Calculated properties

CoPtNi4 (Cmmm)
functional: DFT (PBEsol)
lattice constant a: 3.564 Å
length of lattice vector b: 10.63 Å
unit-cell edge length c: 3.569 Å
density: 12.00 g/cc
average distance from each atom to its closest neighbor: 2.483 Å
avg. distance from Pt to its 12 NNs: 2.533 Å

MnCo5(110) surface (P4/mmm), 6.9 Å thin film
functional: DFT (PBEsol)
near-EF spin polarization: -46.86 %
largest on-site spin moment: 3.673 μ_B

URuB4(010) surface (Cmmm), 9.3 Å thin film
functional: LDA+SOC
remark: doubtful: it includes the strain energy of another functional's geometry
surface energy: 3.30 J m-2

CrAuSe4 (P2/m), neutral Se vacancy (next to 2 Cr and 1 Se), 24-atom host supercell
functional: r2SCAN meta-GGA
calculated highest occupied to lowest unoccupied eigenvalue gap: 0.000 eV

RuIr2Co2 (P-3m1)
functional: SevenNet-l3i5 (machine-learned potential)
remark: without LO-TO splitting
maximum zone-center phonon frequency (no LO-TO splitting): 332 cm-1

VHf2TaC4 (R-3m), (11-20) surface, 7.9 Å film
functional: PET-OMAD-S (machine-learned potential)
surface energy: 3.47 J m-2

Zr5C4N (Immm)
functional: DFT (PBEsol)
electronic DOS in a window of about ±0.4 eV centered on the Fermi energy: 0.181 states/eV per atom

H4CoO2Br2 (C2/m)
functional: HSE06 hybrid DFT
remark: doubtful
calculated widest gap in the density of states around EF: 4.017 eV

Ti5AlPb2 (I4/mcm)
functional: PET-MAD-S 1.6 (machine-learned potential)
single-crystal elastic constant C44: 40.25 GPa
Poisson's ratio (Hill): 0.281
vL (polycrystal): 4.641 km s⁻¹
polycrystalline transverse sound velocity: 2.563 km s⁻¹
elastic Debye temperature θD: 320.9 K

Sc5Co2(001) surface (C2/c), 9.5 Å thin film
functional: r2SCAN meta-GGA
work function Φ: 3.34 eV

zinc silicate (Zn2SiO4) (I-42d), Mn on the Zn site, sublattice concentration 1/12
functional: HSE06 hybrid DFT
lattice constant a: 7.050 Å
unit-cell edge length c: 6.479 Å
average distance from the dopant site to its 4 nearest neighbors: 2.044 Å
per-atom volume change ΔV/V0: 0.704 %

Pd2Zn5(100) surface (P4/mbm), 13.1 Å thin film
functional: DFT (PBEsol)
surface energy: 1.37 J m-2

Na2AgPbCl6 (R3), Mg on the Na site (site 1 of 2), sublattice concentration 1/8
functional: DFT-LDA
electronic DOS in a window of about ±0.4 eV centered on the Fermi energy: 0.335 states/eV per atom

CoGa5 (I4/mcm)
functional: PBEsol+DMFT
maximum long-time d-shell magnetic moment in the paramagnetic phase: 0.083 μ_B
highest instantaneous on-site magnetic moment of the d electrons: 1.365 μ_B

CdInGaSiAs4 (I-4)
functional: rSCAN
remark: doubtful: it includes the strain energy of another functional's geometry
formation energy from the elements: -0.31 eV per atom

BaCa7Pb16 (Pm)
functional: DFT (PBEsol)
remark: doubtful: the cell and its end members may not have kept one structure
enthalpy of mixing ΔH_mix from the Pnma end members BaPb2 and CaPb2: 9.180 meV per atom

ZrBrCl (P21/m)
functional: rVV10
formation energy from the elements: -1.68 eV per atom

Sc2RuNi (P4/mmm)
functional: DFT (PBEsol)
single-crystal elastic constant C33: 229.7 GPa
single-crystal elastic constant C44: 53.97 GPa
Poisson's ratio (Hill): 0.297
vL (polycrystal): 5.757 km s⁻¹
polycrystalline transverse sound velocity: 3.091 km s⁻¹
elastic Debye temperature θD: 411.6 K

ordered In0.5Ga1.5NSb(010) surface (Cm), 3.8 Å thin film
functional: MACE-MPA-0 (machine-learned potential)
surface energy: 0.22 J m-2

Ga7Te10 (R32)
functional: DFT-LDA
remark: doubtful: it includes the strain energy of another functional's geometry
formation energy from the elements: -0.26 eV per atom
experiment: formation enthalpy -958 kJ/mol (relying on a tabulated enthalpy of Ga₂Te₃, at 298 K, by the electromotive force method)

CaSc4Se5 (C2/m)
functional: r2SCAN meta-GGA
electronic DOS in a window of about ±0.4 eV centered on the Fermi energy: 0.480 states/eV per atom

ZrAl2Si(100) surface (I4/mmm), 5.7 Å thin film
functional: MS-PBEl
work function Φ: 4.41 eV

B1 aluminum nitride
functional: r2SCAN meta-GGA
average volume per atom: 8.2 Å³/atom
experiment: AlN (P63mc): volume 10.43 Å³/atom (diffraction)

HfSnPtS6, Bi on the Pt site in a sheet, sublattice concentration 1/4
functional: HSE06 hybrid DFT
valence band maximum below the vacuum level: 6.76 eV